DFT results

We ran GGA-PBEsol on GaAgSc (space group Imm2) and found that its bulk modulus is 95 GPa.

When ordered Mg0.8Zn0.2Se (space group I4/m) is calculated with r2SCAN+D3(BJ) (remark: without LO-TO splitting), the highest zone-center phonon is 244 cm⁻¹.

When Cd3HgSeTe3 (space group Pmm2) is calculated with PET-OMAD-S (machine-learned potential), the mean lattice thermal conductivity at 300 K is 1.335 W/(m K) and the mean lattice thermal conductivity at 300 K with a single isotope of each element is 1.339 W/(m K).

We ran GGA-PBEsol on AlSc2N3 (space group Immm) (+2.4% uniaxial strain along [010]) and found that its volume is 10.4 Å³ per atom.

When TiSi3C4 (space group P3m1) (+2.4% uniaxial strain along [1-100]) is calculated with HSE, the computed band gap is 1.66 eV.

We ran GGA-PBEsol on Sc4Ca3O9 (space group R-3) and found that its hole mass (harmonic mean over directions) is 1.133 m_e, its shear modulus (Hill average) is 65.58 GPa, its Young's modulus (Hill average) is 170.9 GPa, its elastic constant C11 is 247.0 GPa and its elastic constant C12 is 106.5 GPa.

We ran WC on NiPt2Co (space group P2/m) (+2.4% biaxial strain in the (001) plane, other dimensions held) and found that its density of states within about 0.2 eV of the Fermi level is 1.370 states/eV per atom, its mean Fermi velocity is 2.743 10⁵ m/s, its spin polarisation near the Fermi level is -71.05 % and its largest spin moment on one atom is 1.995 μB.

We ran r²SCAN on BiLiRb2 (space group Cmcm) and found that its electron effective mass is 0.14 electron masses.

We ran HSE on AlInSc2N4 (space group P3m1) (on the lattice of Sc2GaAlN4) and found that its computed band gap is 3.18 eV.

When In4CuAu (space group P4/mmm) is calculated with r²SCAN, the density of states within about 0.2 eV of the Fermi level is 0.326 states/eV per atom.

When YSbO2S (space group P3m1) is calculated with MACE-MPA-0+D3(BJ) (machine-learned potential), the lowest optical phonon at the zone centre (negative if imaginary) is 89.57 cm⁻¹.

When Sn2PtAuPd (space group P3m1) is calculated with HSE, the computed band gap is 0.00 eV.

We ran r²SCAN on Pt3RuSr8 (space group Pm-3m) and found that its Poisson's ratio (Hill average) is 0.321, its longitudinal speed of sound in a polycrystal is 3.058 km/s, its transverse speed of sound in a polycrystal is 1.569 km/s and its elastic Debye temperature is 163.4 K.

We ran GGA-PBEsol on FeRhCoSi (space group F-43m) (+2% uniaxial strain along [001], other dimensions held) and found that its density of states within about 0.2 eV of the Fermi level is 1.335 states/eV per atom, its mean Fermi velocity is 2.051 10⁵ m/s, its spin polarisation near the Fermi level is -69.35 %, its largest spin moment on one atom is 2.876 μB, its energy relative to the unstrained cell is 2.078 meV/atom and its uniaxial stress, positive in tension is 3.334 GPa.

We ran GGA-PBEsol on InAgPdCo (space group Pmmm) (+3% shear strain between [001] and [010]) (remark: doubtful: it relaxed to a cell whose proportions differ from the given one's by over 8%) and found that its lowest optical phonon at the zone centre (negative if imaginary) is 81.53 cm⁻¹.

Experiment gives V (Im-3m) a volume of 13.88 Å³/atom (diffraction). When hcp V (space group P63/mmc) is calculated with MEAM (force field) (remark: doubtful: it relaxed to a cell whose proportions differ from the given one's by over 8%), the volume is 14.0 Å³ per atom.

We ran TASK on FeNaO6I (space group P312) and found that its magnetic moment is 0.44 μB per atom.

When MgRaPH (space group P3m1) (+1% biaxial strain in the (0001) plane) is calculated with HSEsol, the volume is 22.1 Å³ per atom.

When RbNa2SbSeS3 (space group Cm) is calculated with GGA-PBEsol, the lowest optical phonon at the zone centre (negative if imaginary) is 51.21 cm⁻¹, the mean electronic relative permittivity is 4.375 and the long-wavelength refractive index (mean over directions) is 2.092.

We ran GGA-PBEsol on GaTaHfC (space group P-3m1) (+0.5% biaxial strain in the (11-20) plane) and found that its volume is 15.0 Å³ per atom.

When hcp Al (space group P63/mmc) (+0.8% uniaxial strain along [0001]) is calculated with GGA-PBEsol (remark: without LO-TO splitting), the highest zone-center phonon is 311 cm⁻¹.

We ran PET-OMat-S (machine-learned potential) on TiRu2IrAl2 (space group Cmmm) and found that its formation energy is -0.85 eV per atom.

We ran DFT-LDA on Ni2Ge (space group P63/mmc) (+2% biaxial strain in the (0001) plane) (remark: without LO-TO splitting) and found that its highest zone-center phonon is 281 cm⁻¹.

When ordered BeSe0.5Te0.5 (space group I-42d) is calculated with GGA-PBEsol, the lowest optical phonon at the zone centre (negative if imaginary) is 109.8 cm⁻¹, the mean electronic relative permittivity is 6.953, the long-wavelength refractive index (mean over directions) is 2.637 and the birefringence (extraordinary less ordinary index) is 0.004.

We ran GGA-PBEsol on GaIr3Lu2 (space group R-3m) and found that its formation energy is -0.83 eV per atom.

When β-GaS (space group P63/mmc) (+3% uniaxial strain along [11-20], other dimensions held) is calculated with r2SCAN+D3(BJ), the energy relative to the unstrained cell is 7.071 meV/atom and the uniaxial stress, positive in tension is 3.405 GPa.

When Ge3Si2C3 (space group Fmm2) is calculated with GGA-PBEsol, the lowest optical phonon at the zone centre (negative if imaginary) is 163.2 cm⁻¹.

When HgZn4Te5 (space group R3m) (at 2 GPa) is calculated with PET-OMat-S (machine-learned potential), the lowest optical phonon at the zone centre (negative if imaginary) is 20.52 cm⁻¹.

We ran GGA-PBEsol on Sr2Sb2O2S3 (space group C2/m) and found that its hole mass (harmonic mean over directions) is 0.528 m_e, its shear modulus (Hill average) is 26.40 GPa, its Young's modulus (Hill average) is 67.19 GPa, its Poisson's ratio (Hill average) is 0.272 and its longitudinal speed of sound in a polycrystal is 4.219 km/s.

We ran GGA-PBEsol on ordered Sn1.5Si1.5N4 (space group R-3m) and found that its electron effective mass is 0.21 electron masses.

When AlLuIn2Se4S2 (space group P1) is calculated with EV93, the electron effective mass is 0.18 electron masses.

When Nb2NiO6 (space group C2/m) is calculated with HSE, the formation energy is -2.43 eV per atom.